First-principles data

MnGe3S2Se2 (space group Imm2)
functional: MACE-MPA-0 (machine-learned potential)
volume per atom: 20.8 Å3/atom

ZrSe (space group P6_3/mmc)
functional: revPBE
volume per atom: 20.2 Å3/atom

β-brass (CuZn) (space group Pm-3m)
functional: SevenNet-l3i5 (machine-learned potential)
volume per atom: 13.0 Å3/atom
experimental value: volume = 12.77 Å³/atom (diffraction)

Hf5CN4 (space group R-3m)
functional: PBEsol
volume per atom: 11.6 Å3/atom

Y6ScInN8 (space group C2/m)
functional: SevenNet-l3i5+D3(BJ) (machine-learned potential)
volume per atom: 13.9 Å3/atom

InGaAl2N4 (space group I-4), under 10 GPa
functional: PBEsol
volume per atom: 11.2 Å3/atom

Hg5Se4Te (space group I-4m2), uniaxial strain ε = -1% along [001]
functional: r2SCAN
volume per atom: 30.8 Å3/atom

MnZnTe2 (space group P-3m1)
functional: PET-OMat-S (machine-learned potential)
remark: not the ground state
volume per atom: 24.4 Å3/atom

Si7C (space group P-43m)
functional: PBEsol
volume per atom: 17.2 Å3/atom

MgLa6Si (space group P4/mmm)
functional: r2SCAN
volume per atom: 31.2 Å3/atom

Fe3CoPdNi (space group Cm), +2.4% uniaxial strain along [001]
functional: PBEsol
volume per atom: 11.7 Å3/atom

Al5GaAs4Sb2 (space group P1), +1% biaxial strain parallel to (100)
functional: PBE
volume per atom: 26.0 Å3/atom

cubic PbTiO3 (space group Pm-3m), at 3 GPa
functional: MS2
volume per atom: 12.0 Å3/atom
experimental value: PbTiO3 (P4mm) at ambient pressure: volume = 12.62 Å³/atom (298 K, diffraction)

HfZrGe2Se8 (space group Pmm2), at 7.5 GPa
functional: PET-MAD-S 1.6 (machine-learned potential)
volume per atom: 21.8 Å3/atom

Ti3GeO8 (space group Cm), -1.5% biaxial strain parallel to (100)
functional: PET-OMat-S+D3(BJ) (machine-learned potential)
volume per atom: 11.3 Å3/atom

CoPt3Ge4 (space group Pm), +2.25% biaxial strain parallel to (001)
functional: PBE
volume per atom: 16.2 Å3/atom